At the HSE06+D3 level, trigonal ordered PtS$_{1.6}$Se$_{0.4}$ [No. 164] shows a lattice constant a of 3.563 Å, a lattice constant c of 26.13 Å, a density of 8.033 g/cm³, a mean distance to the nearest neighbour of 2.396 Å, a shortest distance from Pt to its first shell of neighbours of 2.377 Å and a longest distance from Pt to its first shell of neighbours of 2.469 Å.
At the r²SCAN level, orthorhombic Ni$_{4}$B$_{3}$ (at p = 3 GPa) shows a lattice constant a of 11.80 Å, a lattice constant b of 2.969 Å, a lattice constant c of 6.492 Å, a density of 7.802 g/cm³, a mean distance to the nearest neighbour of 1.979 Å and a shortest distance from Ni to its first shell of neighbours of 2.001 Å. When Ni4B3 (Pnma) is measured, a = 11.954, b = 2.982, c = 6.568 Å (diffraction, on the paper's own axes). When Ni4B3 (o-Ni4B3, orthorhombic, Pnma) at ambient pressure is measured, the density is 7.55 g/cm³.
At the r²SCAN level, orthorhombic Ti$_{3}$Co$_{2}$Si$_{3}$ [No. 63] (ε_[010] = -2.4%, uniaxial) shows a lattice constant a of 3.706 Å, a lattice constant b of 9.392 Å, a lattice constant c of 12.22 Å, a density of 5.397 g/cm³, a mean distance to the nearest neighbour of 2.352 Å and a shortest distance from Co to its first shell of neighbours of 2.196 Å.
According to r²SCAN, orthorhombic AgCNS [No. 58] (ε_[001] = -2%, uniaxial) has a lattice constant a of 6.986 Å, a lattice constant b of 11.29 Å, a lattice constant c of 4.025 Å, a density of 3.473 g/cm³, a mean distance to the nearest neighbour of 1.539 Å and a shortest distance from C to its first shell of neighbours of 1.172 Å. As measured, AgCNS (Pnnm) has a = 7.043, b = 11.219, c = 4.083 Å (diffraction, on the paper's own axes). As measured, unstrained AgCNS (C2/c) has a density of 3.746 g/cm³.
According to PBE+U, monoclinic CoNiF$_{5}$ [No. 15] has a lattice constant a of 8.451 Å, a lattice constant b of 6.261 Å, a lattice constant c of 7.353 Å and a β of the conventional cell of 115.6 °.
At the PBEsol level, tetragonal Co$_{5}$Al$_{4}$Ge [No. 123] (ferromagnetic order) shows a lattice constant a of 2.833 Å, a lattice constant c of 14.16 Å, a density of 6.944 g/cm³ and a mean distance to the nearest neighbour of 2.440 Å.
At the r²SCAN+rVV10 level, tetragonal bismuth ferrite (ε_[110] = +2.4%, uniaxial) shows a lattice constant a of 3.755 Å, a lattice constant c of 4.620 Å, a density of 7.978 g/cm³, a mean distance to the nearest neighbour of 1.988 Å, a shortest distance from Fe to its first shell of neighbours of 1.832 Å and a longest distance from Fe to its first shell of neighbours of 1.980 Å. In the lab, unstrained BiFeO3 (R3c) shows a density of 8.31 g/cm³ (polycrystal, pycnometer).
According to PBEsol, CaC2 [I4/mmm] has a lattice constant a of 3.825 Å, a lattice constant c of 6.346 Å, a density of 2.293 g/cm³, a mean distance to the nearest neighbour of 1.688 Å, a shortest distance from C to its first shell of neighbours of 1.262 Å and a longest distance from C to its first shell of neighbours of 1.262 Å. In the lab, it shows a = 3.87, c = 6.37 Å (C11 tetragonal) and a density of 2.21 g/cm³ (tetragonal).
At the r²SCAN level, orthorhombic ordered InGaSn$_{0.5}$Ge$_{0.5}$Se$_{3}$ [No. 38] (under biaxial strain of +2.25% in the (001) plane) shows a lattice constant a of 5.822 Å, a lattice constant b of 5.814 Å, a lattice constant c of 17.17 Å, a density of 5.910 g/cm³, a mean distance to the nearest neighbour of 2.778 Å and a shortest distance from In to its first shell of neighbours of 2.825 Å.
At the r²SCAN level, tetragonal CsCoC$_{4}$O$_{4}$ [No. 82] (under biaxial strain of -1.5% in the (001) plane) shows a lattice constant a of 8.202 Å, a lattice constant c of 5.402 Å, a density of 2.777 g/cm³, a mean distance to the nearest neighbour of 1.423 Å, a shortest distance from Co to its first shell of neighbours of 1.739 Å and a longest distance from Co to its first shell of neighbours of 1.739 Å.
At the r²SCAN level, orthorhombic Ru$_{2}$CoAgAl$_{6}$ [No. 38] (at p = 10 GPa) shows a lattice constant a of 4.315 Å, a lattice constant b of 4.318 Å, a lattice constant c of 13.97 Å, a density of 6.771 g/cm³, a mean distance to the nearest neighbour of 2.504 Å and a shortest distance from Ag to its first shell of neighbours of 2.534 Å.
According to r²SCAN, tetragonal Ag$_{5}$PO$_{4}$Se [No. 129] has a lattice constant a of 6.869 Å, a lattice constant c of 7.283 Å, a density of 6.893 g/cm³ and a mean distance to the nearest neighbour of 2.020 Å.
According to r²SCAN, orthorhombic TaMoAuAl$_{5}$ [No. 25] has a lattice constant a of 3.723 Å, a lattice constant b of 3.810 Å, a lattice constant c of 8.755 Å, a density of 8.140 g/cm³, a mean distance to the nearest neighbour of 2.668 Å and a shortest distance from Al to its first shell of neighbours of 2.664 Å.
At the PBEsol level, tetragonal Fe$_{2}$Pd$_{3}$Au [No. 123] (ferromagnetic order) shows a lattice constant a of 2.722 Å, a lattice constant c of 11.37 Å, a density of 12.37 g/cm³ and a mean distance to the nearest neighbour of 2.631 Å.
According to r²SCAN, tetragonal VNi [No. 129] has a lattice constant a of 2.947 Å, a lattice constant c of 5.446 Å, a density of 7.697 g/cm³ and a mean distance to the nearest neighbour of 2.426 Å.
According to HSE06, orthorhombic ordered In$_{0.5}$Ga$_{0.25}$Al$_{0.25}$N [No. 38] (ε_[100] = -1%, uniaxial) has a lattice constant a of 3.280 Å, a lattice constant b of 6.622 Å, a lattice constant c of 9.542 Å, a density of 6.127 g/cm³, a mean distance to the nearest neighbour of 1.979 Å and a shortest distance from Ga to its first shell of neighbours of 1.953 Å.
At the r²SCAN level, tetragonal RuRh$_{8}$ [No. 139] (under biaxial strain of +2% in the (001) plane) shows a lattice constant a of 8.231 Å, a lattice constant c of 3.734 Å, a density of 12.14 g/cm³, a mean distance to the nearest neighbour of 2.673 Å, a shortest distance from Rh to its first shell of neighbours of 2.664 Å and a longest distance from Rh to its first shell of neighbours of 2.774 Å.
At the r²SCAN level, tetragonal Fe$_{3}$Co$_{3}$Ni [No. 107] (under biaxial strain of -2.4% in the (110) plane) shows a lattice constant a of 2.505 Å, a lattice constant c of 24.89 Å, a density of 8.585 g/cm³, a mean distance to the nearest neighbour of 2.438 Å, a shortest distance from Fe to its first shell of neighbours of 2.447 Å and a longest distance from Fe to its first shell of neighbours of 2.642 Å.
According to r²SCAN+D3(BJ), monoclinic C$_{4}$H$_{2}$N$_{2}$O$_{4}$ [No. 14] (at p = 1.5 GPa) has a lattice constant a of 4.889 Å, a lattice constant b of 8.499 Å, a lattice constant c of 6.264 Å, a density of 2.166 g/cm³, a mean distance to the nearest neighbour of 1.151 Å and a shortest distance from C to its first shell of neighbours of 1.209 Å. In the lab, C4H2N2O4 (P21/c) shows a = 5.163 Å (single crystal, 293 K, single-crystal X-ray diffraction, on the paper's own axes).
At the r²SCAN level, trigonal Ti$_{2}$Ru [No. 164] shows a lattice constant a of 4.403 Å, a lattice constant c of 5.437 Å, a density of 7.160 g/cm³ and a mean distance to the nearest neighbour of 2.683 Å.
According to r²SCAN, monoclinic Mg$_{2}$SnZnSe$_{4}$ [No. 12] has a lattice constant a of 13.14 Å, a lattice constant b of 3.943 Å, a lattice constant c of 6.853 Å, a density of 5.211 g/cm³, a mean distance to the nearest neighbour of 2.745 Å and a β of the conventional cell of 100.1 °.
According to r²SCAN+D3(BJ), orthorhombic In$_{3}$B$_{3}$N$_{4}$P$_{2}$ [No. 38] (at p = 10 GPa) has a lattice constant a of 4.906 Å, a lattice constant b of 2.821 Å, a lattice constant c of 22.44 Å, a density of 5.292 g/cm³, a mean distance to the nearest neighbour of 1.708 Å and a shortest distance from N to its first shell of neighbours of 1.369 Å.
At the r²SCAN+D3(BJ) level, monoclinic C$_{4}$H$_{5}$N$_{2}$O$_{3}$P [No. 14] (at p = 3 GPa) shows a lattice constant a of 7.394 Å, a lattice constant b of 10.76 Å, a lattice constant c of 6.638 Å, a density of 2.014 g/cm³, a mean distance to the nearest neighbour of 1.188 Å and a shortest distance from N to its first shell of neighbours of 1.094 Å.
At the r²SCAN+D3(BJ) level, trigonal TaW$_{2}$SnS$_{8}$ [No. 156] (ε_[11-20] = +1%, uniaxial) shows a lattice constant a of 3.306 Å, a lattice constant c of 24.51 Å, a density of 6.569 g/cm³, a mean distance to the nearest neighbour of 2.460 Å, a shortest distance from Sn to its first shell of neighbours of 2.516 Å and a longest distance from Sn to its first shell of neighbours of 2.524 Å.
At the HSE06+D3 level, C8H8N4O2 [P21/c] (at 1 GPa) shows a lattice constant a of 6.524 Å, a lattice constant b of 3.837 Å, a lattice constant c of 15.07 Å, a density of 1.722 g/cm³, a mean distance to the nearest neighbour of 1.135 Å and a shortest distance from H to its first shell of neighbours of 1.006 Å.
According to r²SCAN, orthorhombic Co$_{2}$N (dicobalt nitride) [No. 58] has a lattice constant a of 4.206 Å, a lattice constant b of 4.559 Å, a lattice constant c of 2.798 Å, a density of 8.163 g/cm³, a mean distance to the nearest neighbour of 1.864 Å and a shortest distance from Co to another atom of 1.864 Å. Experiment gives Co2N (Pnnm) a = 4.606 Å (X-ray powder photographs, on the paper's own axes) and a density of 7.66 g/cm³ (X-ray density).
According to HSE06, SrB2PtO6 [R-3] (-1.2% biaxial strain in the (0001) plane) has a lattice constant a of 4.797 Å, a lattice constant c of 17.17 Å, a density of 5.829 g/cm³, a mean distance to the nearest neighbour of 1.548 Å, a shortest distance from Pt to its first shell of neighbours of 1.994 Å and a longest distance from Pt to its first shell of neighbours of 1.994 Å.
According to PBEsol, tetragonal K$_{3}$CrO$_{4}$ (potassium hypochromate) [No. 121] has a lattice constant a of 6.469 Å, a lattice constant c of 6.942 Å, a density of 2.667 g/cm³ and a mean distance to the nearest neighbour of 2.069 Å. As measured, K3CrO4 (I-42m) has a = 5.91, c = 8.11 Å (β, powder, X-ray diffraction).
According to HSE06+D3, monoclinic C$_{6}$Cl$_{2}$N$_{4}$S$_{2}$ [No. 14] (at p = 6 GPa) has a lattice constant a of 3.426 Å, a lattice constant b of 7.194 Å, a lattice constant c of 14.73 Å, a density of 2.461 g/cm³, a mean distance to the nearest neighbour of 1.428 Å and a shortest distance from S to its first shell of neighbours of 1.577 Å. In the lab, C6Cl2N4S2 (P21/c) shows a = 3.842, b = 7.434 Å (single crystal, 293 K, single-crystal X-ray diffraction, on the paper's own axes).
At the r²SCAN level, rhombohedral SrLa$_{2}$RuO$_{6}$ [No. 148] shows a lattice constant a of 6.121 Å, a lattice constant c of 13.68 Å, a density of 6.313 g/cm³ and a mean distance to the nearest neighbour of 2.131 Å.
According to r²SCAN, rhombohedral Zr$_{4}$SiN$_{5}$ [No. 166] has a lattice constant a of 3.106 Å, a lattice constant c of 40.40 Å, a density of 6.833 g/cm³, a mean distance to the nearest neighbour of 2.180 Å, a shortest distance from N to its first shell of neighbours of 2.044 Å and a longest distance from N to its first shell of neighbours of 2.271 Å.
According to r²SCAN, tetragonal Ti$_{3}$NbCoAl$_{5}$ [No. 99] (ε_[001] = -2%, uniaxial) has a lattice constant a of 2.828 Å, a lattice constant c of 18.83 Å, a density of 4.744 g/cm³, a mean distance to the nearest neighbour of 2.704 Å, a shortest distance from Co to its first shell of neighbours of 2.435 Å and a longest distance from Co to its first shell of neighbours of 2.439 Å.